Simulation summary

monoclinic Na3Mn2BiO6 (C2/m), 10 GPa by PBE0-1/3 => net magnetization 0.00 Bohr magnetons per atom
LuZn2SbO6 (R3) by HSE12s => CBM effective mass 0.32 m_e
orthorhombic Co3GeSi (Cmcm), (001) biaxial strain, ε = -0.8% by PBEsol => electronic density of states near the Fermi level (within about 0.2 eV) 0.556 states/eV per atom, spin polarization near EF -5.17 %, maximum local spin moment 0.604 μ_B, elastic strain energy 1.591 meV per atom, direction-averaged in-plane stress σip (positive for tension) -2.652 GPa
Cd2CuC10N4O8H14Cl4 (P-1) by PBEsol => bulk elastic modulus 18 GPa
hexagonal Zr3ReAl3Si2 (P-62m), uniaxial strain ∥ [0001]: +3%, transverse dimensions constant by PBEsol => electronic density of states near the Fermi level (within about 0.2 eV) 0.559 states/eV per atom, elastic strain energy 11.36 meV per atom, axial stress under uniaxial loading (tensile positive) 7.000 GPa
triclinic ZnInGaSe3Te (P1), +2.4% [100] uniaxial strain by HSE06 => CBM effective mass 0.16 m_e
Cd2SiGeP3Sb (P1), on the lattice of Cd2SiGeP3As by TPSSh => theoretical minimum direct energy gap 1.281 eV
orthorhombic Zn2HgS2Te (Imm2) by PBEsol => density 6.111 g/cm3, mean distance to the closest neighbouring atom 2.413 angstrom, a 4.024 angstrom, b lattice parameter 12.34 angstrom, unit-cell edge length c 5.726 angstrom, ⟨dNN⟩ (Zn site, 4-fold coordination) 2.420 angstrom
ZnAlNSe (R3m) by HSE06 => theoretical minimum direct energy gap 0.343 eV, orientationally averaged effective hole mass (harmonic average) 0.256 m_e
orthorhombic PdSn3 (Cmce) by OFR2 => electronic density of states near the Fermi level (within about 0.4 eV) 0.377 states/eV per atom
orthorhombic cobalt pernitride (Pnnm) by BLYP => electronic density of states near the Fermi level (within about 0.4 eV) 0.427 states/eV per atom, spin polarization near EF -16.67 %, maximum local spin moment 0.465 μ_B
orthorhombic K2SiAsP (Ima2) by mTASK (remark: doubtful) => orientationally averaged effective hole mass (harmonic average) 1.242 m_e
PtNb2S6 (C2/m), at 1.5 GPa by GFN1-xTB (tight binding) (remark: doubtful: it relaxed to a cell whose proportions differ from the given one's by over 8%) => volume per atom 15.6 Å³ per atom
hexagonal zinc sulfide (P63mc), uniaxial strain ∥ [1-100]: +2.25%, transverse dimensions constant by PET-MAD-S 1.6 (machine-learned potential) => elastic strain energy 3.750 meV per atom, axial stress under uniaxial loading (tensile positive) 2.724 GPa
triclinic C10H6Cl2AuI4N2 (P-1) by vdW-DF-C09 => electronic density of states near the Fermi level (within about 0.4 eV) 0.112 states/eV per atom
CrAl5 (P-62m) by SevenNet-0 (machine-learned potential) => bulk elastic modulus 90 GPa
triclinic C16H22Br6F2N2Sn (P-1) by HSE06+D3 => volume per atom 12.6 Å³ per atom; vs experiment: volume 12.91 Å³/atom (296 K, diffraction)
monoclinic In2Ga2P2AsSb (C2) by sX-LDA => theoretical minimum direct energy gap 0.534 eV
orthorhombic Ni3Pd (Imm2) by PBEsol => electronic density of states near the Fermi level (within about 0.2 eV) 1.953 states/eV per atom, average electron speed at the Fermi level 1.914 10⁵ m/s, spin polarization near EF -82.70 %, maximum local spin moment 0.688 μ_B
monoclinic Hg4Te2SSe (Cm) by PBEsol => formation enthalpy -0.14 eV atom⁻¹
monoclinic LuInCl2Br4 (C2) by MGGAC => orientationally averaged effective hole mass (harmonic average) 1.683 m_e
monoclinic ZrW2NbC4 (C2/m) by RPA@r²SCAN (remark: doubtful: the cells may differ in a second way, such as a distortion that only some of them made, so their differences needn't come from the stated change) => formation enthalpy -0.39 eV atom⁻¹
NaAlSiSe4 (I-4) by AM05 => volume per atom 26.4 Å³ per atom
orthorhombic KNa4I5 (Immm) by r2SCAN => volume per atom 36.0 Å³ per atom
cubic iron (Fm-3m), +2.4% [001]/[110] shear strain by r²SCAN-L => electronic density of states near the Fermi level (within about 0.2 eV) 1.173 states/eV per atom, average electron speed at the Fermi level 4.170 10⁵ m/s, spin polarization near EF 19.66 %, maximum local spin moment 1.026 μ_B, elastic strain energy 16.39 meV per atom, shear stress 5.519 GPa; vs experiment: unstrained Fe (γ, Fm-3m): ordered moment 0.7 μB (for Fe, neutron diffraction)
ZnMnGe (P4/nmm) by PET-OMat-S (machine-learned potential) (remark: not the ground state) => G_VRH 50.55 GPa, E_Hill 131.1 GPa, second-order elastic constant C11 158.7 GPa, second-order elastic constant C12 92.75 GPa, second-order elastic constant C13 60.25 GPa, second-order elastic constant C33 224.0 GPa
rhombohedral RbCeS2 (R-3m), +6.75% [11-20]/[0001] shear strain by PET-OMat-S (machine-learned potential) => elastic strain energy 8.360 meV per atom, shear stress 1.354 GPa
monoclinic C10H18 (P21/c), 0.5 GPa by HSE06+D3 => theoretical minimum direct energy gap 7.636 eV
monoclinic HfTa2TiO8 (P2/m), 7.5 GPa by AM05 => net magnetization 0.11 Bohr magnetons per atom
C4F6 (R-3m), +1% biaxial strain in the (0001) plane by HSE06+D3 => out-of-plane strain ε⊥ for the (0001) orientation -0.005 %
Pd2Au2In3Sn (Pmm2) by PET-OMat-S (machine-learned potential) => bulk elastic modulus 81 GPa
monoclinic Pb2HgSnTeSe3 (Pm), 6 GPa by r2SCAN => a 7.301 angstrom, b lattice parameter 4.160 angstrom, unit-cell edge length c 7.344 angstrom, density 8.738 g/cm3, mean distance to the closest neighbouring atom 2.892 angstrom, shortest Te nearest-neighbour distance 2.907 angstrom